Calculated properties

Compound; Symmetry; Method; Shear modulus [GPa]; Young modulus [GPa]; experiment
InAu; P6_3/mmc; r²SCAN; 11; 30; -
OsMnVGe; F-43m; r²SCAN; 119; 312; -
Cu4EuSrO4; I-4m2; r²SCAN; 29; 77; -
Ni3Be; P4/mmm; r²SCAN; 109; 279; -
BaTiP2O8; C2/m; r²SCAN; 45.7; 112; -
Ta2NiN2; I4/mmm; r²SCAN; 146; 377; -
Ti2Rh6B; Fm-3m; GGA-PBE; 113.4; 292; -
Mn2PbBaO6; P6_3/mmc; GGA-PBE; 59.6; 154; -
TiLi2TeO6; Pnn2; r²SCAN; 62; 156; -
CuY3Li2Ge3; R3m; r²SCAN; 53.2; 129; -
PtSrAs; P6_3/mmc; r²SCAN; 34; 90; -
Ga3Hf; Pm-3m; GGA-PBE; 28; 78; -
Os4W; Cmcm; r²SCAN; 238; 596; -
CrVB4; P6/mmm; r²SCAN; 213.6; 501; -
Ni2LaB2; I4/mmm; GGA-PBE; 48; 127; -
Tl4HgTe3; Iba2; r2SCAN+rVV10; 11; 28; -
MgSn2B2O6; R-3; r2SCAN+rVV10; 32; 75; -
cinnabar-type HgSe; -; r2SCAN+rVV10; 14; 36; HgSe (F-43m): shear modulus = 14.8 GPa (isotropic average of measured elastic constants)
BiScSe3; Pnma; r2SCAN+rVV10; 20; 51; -
CuCsBr3; I4/mcm; r2SCAN+rVV10; 10; 26; -
PdRhYP2; I-4m2; r²SCAN; 35; 97; -
D019 YMg3; P63/mmc; GGA-PBE; 19; 49; -
SnIn3Ni2; Fmm2; r²SCAN; 35; 94; -
CaGdCu2Ge2; P-3m1; r²SCAN; 41; 103; -
MgYbC3; C2/m; r²SCAN; 30; 80; -
AgMg2; Pnma; GGA-PBE; 20; 54; -
Au3In; Pmmn; r²SCAN; 19; 53; -
ReNbSi; P-62m; r²SCAN; 133.9; 343; -
Sc2BaOF6; Cmmm; r²SCAN; 38; 101; -
natisite-type TiNa2GeO5; -; r²SCAN; 48.4; 124; -
RbTiO2F; P4/mmm; r2SCAN+rVV10; 103; 250; -
GaZnNi2Ge; P3m1; r²SCAN; 68; 176; -